Computed values

crystal & space group & system & experiment & method & remark & result \\
\hline
hcp hafnium metal & - & under biaxial strain of -1.5% in the (10$\bar{1}$0) plane & unstrained Hf (P63/mmc): volume 22.38 Å³/atom (diffraction) & DFT (PBEsol) & - & volume 21 Å³/atom \\
FeNi$_3$ & Pmmm & - & FeNi3 (Cu3Au type, Pm-3m): ordered moment 2.99 μB (for Fe, ordered state) & DFT (PBE) & - & density of states within about 0.2 eV of the Fermi level 1.039 states/eV per atom; mean Fermi velocity 2.592 10⁵ m/s; spin polarisation near the Fermi level -69.16 %; largest spin moment on one atom 2.748 μB; Drude plasma energy (mean over directions) 5.758 eV; resistivity times mean free path, ρλ (mean over directions) 7.155 10⁻¹⁶ Ω m² \\
ScAlN$_2$ & P4/mmm & under biaxial strain of +0.8% in the (110) plane & - & DFT (PBE) & - & energy relative to the unstrained cell 1.566 meV/atom; mean in-plane stress, positive in tension 3.218 GPa \\
La$_2$Au$_2$SnAs & P$\bar{6}$m2 & under biaxial strain of -3% in the (0001) plane & - & RPBE & - & calculated band gap 0.0 eV \\
anduoite (ruthenium diarsenide) & - & [010] axis strained by +1.5%, remaining dimensions unchanged & - & PBE+SOC & - & electron effective mass 0.84 m_e \\
AuCdGa4 & Pmn21 & - & - & PET-OMat-S (machine-learned potential) & - & bulk modulus 47 GPa \\
AlN & P63/mmc & - & AlN (wurtzite, P63mc): bulk modulus 210 GPa (300 K) & PET-MAD-S 1.6 (machine-learned potential) & - & bulk modulus 248 GPa \\
VHf$_2$S$_6$ & - & nanosheet & - & DFT (PBE) & - & magnetic moment 0.1 μB/atom \\
La$_2$HfCo$_{16}$ & R3m & - & - & DFT (PBE) & - & lattice constant a 8.500 Å; lattice constant c 12.31 Å \\
CaMnCo$_{10}$ & P6/mmm & - & - & PET-OMat-S (machine-learned potential) & - & bulk modulus 132 GPa \\
Sn$_2$ZnO$_3$ & C2/m & under biaxial strain of +2% in the (001) plane & - & DFT (r2SCAN) & - & calculated band gap 1.6 eV \\
Ga4PAs3 & Cm & - & GaP0.25As0.75 (alloy, F-43m): electron mass 0.15 m_e (5.7e+18 carriers per cm³, 300 K, n-type, reflectivity and Faraday rotation) & PW91 & - & electron effective mass 0.03 m_e \\
HfZrO4 & P-4m2 & at 6 GPa & - & DFT (PBE) & - & volume 11 Å³/atom \\
ZrMoTeO$_8$ & P3m1 & - & - & HSE06@PBE & - & calculated smallest direct gap 4.972 eV \\
lithium metagermanate & Cmc2$_1$ & under biaxial strain of -2.4% in the (001) plane & unstrained Li2GeO3 (Cmc21): volume 10.66 Å³/atom (diffraction) & PET-MAD-S 1.6 (machine-learned potential) & - & volume 10 Å³/atom \\
InNa$_3$O$_2$ & Pmmm & - & - & MACE-MPA-0 (machine-learned potential) & - & elastic Debye temperature 338.8 K \\
TaW$_2$MoP$_4$ & Amm2 & - & - & DFT (r2SCAN) & - & formation energy -0.6 eV/atom \\
Si$_3$Sb$_4$ & P6$_3$/m & ε_[1$\bar{1}$00] = +3%, uniaxial & - & PET-OMAD-S (machine-learned potential) & - & volume 31 Å³/atom \\
paramelaconite (Cu$_4$O$_3$) & - & under biaxial strain of +2.4% in the (001) plane & - & DFT (LDA) & - & magnetic moment 0.1 μB/atom \\
In$_5$AsSb$_4$ & P4/mmm & - & - & PET-OMAD-S (machine-learned potential) & without LO-TO splitting & highest zone-center phonon 128 cm-1 \\
BaPbHf$_2$O$_6$ & P4/mmm & - & - & DFT (PBE) & - & volume 15 Å³/atom \\
α-diboron trioxide & - & - & - & DFT (PBEsol) & doubtful & hole mass (harmonic mean over directions) 3.319 m_e \\
Fe2P-type barium dichloride & - & ε_[11$\bar{2}$0] = -1%, uniaxial & - & DFT (PBEsol) & - & electron effective mass 0.59 m_e \\
Ag4SeTe & Pc & - & - & HSE06@PBE & - & calculated band gap 0.2 eV \\
PdNi2 & P-3m1 & +2% uniaxial strain along [0001] & - & MEAM (force field) & - & energy relative to the unstrained cell 3.749 meV/atom; uniaxial stress, positive in tension 4.791 GPa \\
Mn$_3$PbSO$_8$ & Fdd2 & - & - & PBE+U & - & magnetic moment 0.0 μB/atom \\
rocksalt indium(II) telluride & - & under biaxial strain of +1% in the (001) plane & - & DFT (LDA) & - & lowest optical phonon at the zone centre (negative if imaginary) 81.38 cm⁻¹ \\
SnSiO$_4$ & P$\bar{3}$m1 & - & - & SevenNet-0 (machine-learned potential) & without LO-TO splitting & highest zone-center phonon 1128 cm-1 \\
Mo2Nb3N5 & R-3m & - & - & DFT (PBE) & - & density 8.501 g/cm³; mean distance to the nearest neighbour 2.185 Å; lattice constant a 3.130 Å; lattice constant c 37.35 Å; mean distance from the Mo site to its 6 nearest neighbours 2.191 Å \\
KGeSbBr2 & P-6m2 & at 1.5 GPa & - & PET-MAD-S 1.6 (machine-learned potential) & - & volume 34 Å³/atom \\
SnGeSi$_4$N$_8$ & Pm & [100] axis strained by +2.4%, remaining dimensions unchanged & - & DFT (PBE) & - & electron effective mass 0.41 m_e \\
Hf4NbN5 & I4/mmm & - & - & PET-MAD-S 1.6 (machine-learned potential) & - & volume 11 Å³/atom \\